First-principles data

ordered In<sub>0.5</sub>Ga<sub>0.5</sub>N (space group R3m, rhombohedral) | HSE06@PBE | calculated E<sub>g</sub> (direct): 1.175 eV; vs experimental value: In0.5Ga0.5N (alloy, wurtzite, P63mc): band gap 1.75 eV (film, 295 K, optical absorption)
MgZnSSe (space group P3m1), at 3 GPa | LDA (VWN) | calculated E<sub>g</sub> (direct): 1.651 eV
rhombohedral germanium monotelluride, biaxially strained by -2.4% in the (0001) plane | B3PW91 | calculated E<sub>g</sub> (direct): 1.521 eV
wurtzite AlN (space group P63mc), -2% biaxial strain in the (0001) plane | HSE | calculated E<sub>g</sub> (direct): 5.863 eV; vs experimental value: unstrained AlN (adamantine, P63mc): band gap 6.2 eV (300 K)